{"compound": "tetragonal FeGe₂ (iron digermanide)", "space_group": "I4/mcm, No. 140", "system": "pressure: 9 GPa", "experiment": "FeGe2 (I4/mcm) at ambient pressure: a = 5.899, c = 4.941 Å (diffraction); FeGe2 (tetragonal, I4/mcm) at ambient pressure: density 7.7 g/cm³", "method": "DFT-r2SCAN", "lattice constant a [Å]": 5.777, "lattice constant c [Å]": 4.807, "density [g/cm³]": 8.327, "mean distance to the nearest neighbour [Å]": 2.464, "shortest distance from Ge to its first shell of neighbours [Å]": 2.494, "longest distance from Ge to its first shell of neighbours [Å]": 3.090}
{"compound": "cubic PdRhY₂", "space_group": "Fm3̄m, No. 225", "method": "DFT-r2SCAN", "lattice constant a [Å]": 6.915, "density [g/cm³]": 7.776, "mean distance to the nearest neighbour [Å]": 2.994}
{"compound": "MgZnTe2", "space_group": "Pmc21", "system": "+2.4% biaxial strain in the (100) plane", "method": "DFT-r2SCAN", "lattice constant a [Å]": 4.347, "lattice constant b [Å]": 7.912, "lattice constant c [Å]": 7.469, "density [g/cm³]": 4.458, "mean distance to the nearest neighbour [Å]": 2.713, "shortest distance from Mg to its first shell of neighbours [Å]": 2.799}
{"compound": "PtGe2", "space_group": "Pnnm", "system": "+1% biaxial strain in the (001) plane", "experiment": "PtGe2 (Pnnm): a = 5.779, b = 6.197, c = 2.914 Å (diffraction, on the paper's own axes)", "method": "DFT-r2SCAN", "lattice constant a [Å]": 5.822, "lattice constant b [Å]": 6.294, "lattice constant c [Å]": 2.921, "density [g/cm³]": 10.56, "mean distance to the nearest neighbour [Å]": 2.521, "shortest distance from Ge to its first shell of neighbours [Å]": 2.515}
{"compound": "tetragonal AlLaCa₂O", "space_group": "P4/mmm, No. 123", "method": "DFT-r2SCAN", "lattice constant a [Å]": 4.823, "lattice constant c [Å]": 5.074, "density [g/cm³]": 3.687, "mean distance to the nearest neighbour [Å]": 2.636, "mean distance from Al to its 12 nearest neighbours [Å]": 3.470}
{"compound": "orthorhombic Sc₂KF₇", "space_group": "Cmmm, No. 65", "method": "DFT-r2SCAN", "lattice constant a [Å]": 6.525, "lattice constant b [Å]": 10.59, "lattice constant c [Å]": 4.043, "density [g/cm³]": 3.115, "mean distance to the nearest neighbour [Å]": 2.133}
{"compound": "C5P4", "space_group": "R3c", "system": "at 0.5 GPa", "method": "r2SCAN+D3(BJ)", "lattice constant a [Å]": 9.738, "lattice constant c [Å]": 13.34, "density [g/cm³]": 1.673, "mean distance to the nearest neighbour [Å]": 1.509, "shortest distance from P to its first shell of neighbours [Å]": 1.544, "longest distance from P to its first shell of neighbours [Å]": 1.545}
{"compound": "orthorhombic InAgSb", "space_group": "Ima2, No. 46", "method": "DFT-PBEsol", "remark": "doubtful: the k-mesh, or the interpolation on it, may be too coarse", "lattice constant a [Å]": 5.830, "lattice constant b [Å]": 6.841, "lattice constant c [Å]": 6.851}
{"compound": "monoclinic La₂Mg", "space_group": "C2/c, No. 15", "method": "DFT-PBEsol", "lattice constant a [Å]": 10.46, "lattice constant b [Å]": 6.219, "lattice constant c [Å]": 6.578, "density [g/cm³]": 5.484, "mean distance to the nearest neighbour [Å]": 3.447, "β of the conventional cell [°]": 121.2}
{"compound": "C15 Laves phase BaPd2", "space_group": "Fd-3m", "experiment": "a = 7.953 Å (powder)", "method": "DFT-r2SCAN", "lattice constant a [Å]": 8.013, "density [g/cm³]": 9.042, "mean distance to the nearest neighbour [Å]": 2.996}
{"compound": "orthorhombic Co₂Mo", "space_group": "Cmcm, No. 63", "system": "pressure: 20 GPa", "method": "DFT-r2SCAN", "lattice constant a [Å]": 2.542, "lattice constant b [Å]": 12.98, "lattice constant c [Å]": 4.019, "density [g/cm³]": 10.71, "mean distance to the nearest neighbour [Å]": 2.471, "shortest distance from Mo to its first shell of neighbours [Å]": 2.466}
{"compound": "tetragonal Cd₄SeSPo₂", "space_group": "I4̄, No. 82", "method": "DFT-r2SCAN", "lattice constant a [Å]": 6.382, "lattice constant c [Å]": 12.67, "density [g/cm³]": 6.300, "mean distance to the nearest neighbour [Å]": 2.667}
{"compound": "rhombohedral AlMg₃Ba₂", "space_group": "R3̄m, No. 166", "method": "DFT-PBEsol", "lattice constant a [Å]": 6.335, "lattice constant c [Å]": 15.63, "density [g/cm³]": 3.436, "mean distance to the nearest neighbour [Å]": 3.342}
{"compound": "hexagonal LaC₈", "space_group": "P6/mmm, No. 191", "method": "DFT-r2SCAN", "lattice constant a [Å]": 4.985, "lattice constant c [Å]": 4.723, "density [g/cm³]": 3.840, "mean distance to the nearest neighbour [Å]": 1.580}
{"compound": "orthorhombic Ti₂HfO", "space_group": "Cmmm, No. 65", "method": "DFT-PBEsol", "lattice constant a [Å]": 4.559, "lattice constant b [Å]": 8.292, "lattice constant c [Å]": 2.989, "density [g/cm³]": 8.530, "mean distance to the nearest neighbour [Å]": 2.122}
{"compound": "orthorhombic Ga₃Rh₆Zr₂Hf", "space_group": "Immm, No. 71", "system": "pressure: 5 GPa", "method": "DFT-r2SCAN", "lattice constant a [Å]": 4.183, "lattice constant b [Å]": 6.896, "lattice constant c [Å]": 12.54, "density [g/cm³]": 10.90, "mean distance to the nearest neighbour [Å]": 2.701, "shortest distance from Ga to its first shell of neighbours [Å]": 2.696}